Computed values

Compound & Space group & System & Functional & Remark & Result & experiment \\
\hline
hexagonal ScInO3 & P6_3/mmc, no. 194 & - & MACE-MPA-0 (machine-learned potential) & - & atomic volume 13.2 Å³/atom & - \\
orthorhombic CoPtNiSi3 & Pmm2, no. 25 & -1% (100) biaxial strain & TPSS & - & D(E) averaged from about 0.2 eV below to about 0.2 eV above EF 0.548 states/eV per atom & - \\
orthorhombic Mg8SeTe7 & Fmm2, no. 42 & - & DFT-PBEsol & - & atomic volume 32.4 Å³/atom & - \\
C4H12F4O2S2Sn2 & P-1 & at 3 GPa & rVV10 & - & theoretical lowest direct band-gap energy E_dir 3.859 eV & - \\
MgGeO3 ilmenite & - & under uniaxial strain of -1% in the [0001] direction & DFT-HSE06 & - & mean transverse normal strain 0.167 % & - \\
K3Rb3H4F2 & C2 & - & r2SCAN+D4+SOC & - & atomic volume 22.8 Å³/atom & - \\
monoclinic Ba4Au2SbP & P2/m, no. 10 & - & DFT-r2SCAN & without LO-TO splitting & highest Γ-point phonon frequency 184 1/cm & - \\
UGe2 & Cmmm & +4.5% biaxial strain in the (100) plane & PET-OMat-S (machine-learned potential) & - & total energy per atom referenced to zero strain 31.84 meV atom⁻¹; direction-averaged in-plane stress σip (positive for tension) 5.349 GPa & - \\
hexagonal LaCoZn & P-62m, no. 189 & - & SevenNet-0 (machine-learned potential) & without LO-TO splitting & highest Γ-point phonon frequency 194 1/cm & - \\
YBa2Au3O6 & P4/mmm & - & mBEEF & doubtful: it includes the strain energy of another functional's geometry & ΔHf -1.75 eV atom⁻¹ & - \\
tetragonal V5CrRu4 & P4/mmm, no. 123 & - & DFT-PBEsol & - & minimum optical phonon frequency ω_min at the Γ point (imaginary modes negative) 66.93 1/cm & - \\
orthorhombic YSeCl & Pmmn, no. 59 & - & r2SCAN+D3(BJ) & - & atomic volume 28.5 Å³/atom & - \\
C2H9N4O4P & Cc & - & mBEEF & doubtful: it includes the strain energy of another functional's geometry & ΔHf -0.80 eV atom⁻¹ & - \\
face-centered cubic Rh & - & under uniaxial strain of +1.2% in the [111] direction & DFT-PBEsol & - & atomic volume 13.6 Å³/atom & unstrained Rh (Fm-3m): volume 13.75 Å³/atom (diffraction) \\
rhombohedral PbSi6C3Ge4 & R3m, no. 160 & - & DFT-r2SCAN & - & atomic volume 17.5 Å³/atom & - \\
tetragonal YCuSi & P4/nmm, no. 129 & under 3 GPa pressure & optB88-vdW & - & D(E) averaged from about 0.2 eV below to about 0.2 eV above EF 0.359 states/eV per atom & - \\
MnCo5P & P4/mmm & - & MACE-MPA-0 (machine-learned potential) & - & ΔHf -0.14 eV atom⁻¹ & - \\
rhombohedral Mg4PdAu2 & R-3m, no. 166 & - & PET-OMat-S (machine-learned potential) & - & C44 30.61 GPa; ν (Hill average) 0.309; longitudinal wave velocity of the polycrystalline aggregate 3.806 km/s; polycrystalline shear wave velocity 2.001 km/s; Debye characteristic temperature from elastic data 249.2 K & - \\
wurtsalt ZnZrN2 & P3m1, no. 156 & - & vdW-DF3-opt1 & - & ΔHf -1.12 eV atom⁻¹ & - \\
cubic Sr2Au6In & Fm-3m, no. 225 & - & DFT-r2SCAN & - & ΔHf -0.58 eV atom⁻¹ & - \\
trigonal Ag8Cu & P-3m1, no. 164 & - & DFT-r2SCAN & - & D(E) averaged from about 0.2 eV below to about 0.2 eV above EF 0.260 states/eV per atom & - \\
rhombohedral Pb2CdSnSe4 & R3m, no. 160 & - & PET-MAD-S 1.6 (machine-learned potential) & - & C44 25.23 GPa; ν (Hill average) 0.335; longitudinal wave velocity of the polycrystalline aggregate 3.254 km/s; polycrystalline shear wave velocity 1.621 km/s; Debye characteristic temperature from elastic data 179.9 K & - \\
tetragonal Li2MnSnSe4 & I-4, no. 82 & - & DFT-r2SCAN & - & unit-cell parameter a 5.954 angstrom; c lattice constant 11.51 angstrom; mass density 4.096 g/cm3; ⟨dNN⟩ 2.541 angstrom; distance from lithium to the closest atom in its first coordination shell 2.539 angstrom; maximum distance from Li to its first-shell neighbors 2.583 angstrom & Li2MnSnSe4 (orthorhombic): density 4.126 g/cm³ (calculated from X-ray cell) \\
monoclinic CoNi3In2 & Cm, no. 8 & - & PBEsol+DMFT & - & highest long-lived on-site d-electron moment in the paramagnetic (PM) phase 0.891 μ_B; max. instantaneous d moment 1.573 μ_B; quasiparticle mass enhancement factor m*/mb 2.138 & - \\